Computed values

Calculations on monoclinic Al2GaInO6 (space group Cm, no. 8) with MACE-MPA-0 (machine-learned potential) yield a volume of 11.2 Å^3/atom.

With DFT-PBEsol, we obtain for trigonal C4GeSnTa4 (space group P3m1, no. 156) a volume of 15.6 Å^3/atom.

Calculations on monoclinic Mg4S2SeTe (space group Cm, no. 8) with SevenNet-l3i5 (machine-learned potential) yield a volume of 26.6 Å^3/atom.

With MACE-MPA-0 (machine-learned potential), we obtain for B20 OsSi a volume of 13.5 Å^3/atom. As measured, OsSi (P213) has a volume of 13.22 Å³/atom (diffraction).

With DFT-PBE, we obtain for rhombohedral CO4Sn (space group R-3m, no. 166) (under an applied pressure of 8 GPa) a volume of 15.9 Å^3/atom.

Calculations on In6BAs7 (space group R3m) with DFT-PBE yield a volume of 27.5 Å^3/atom.

Calculations on cubic MoC (space group Fm-3m) (at 10 GPa) with PET-MAD-S 1.6 (machine-learned potential) yield a volume of 10.1 Å^3/atom.

With DFT-PBE, we obtain for orthorhombic CrN3TiZr (space group Imm2, no. 44) (biaxial ε∥ = +1%, (001) plane) a volume of 10.4 Å^3/atom.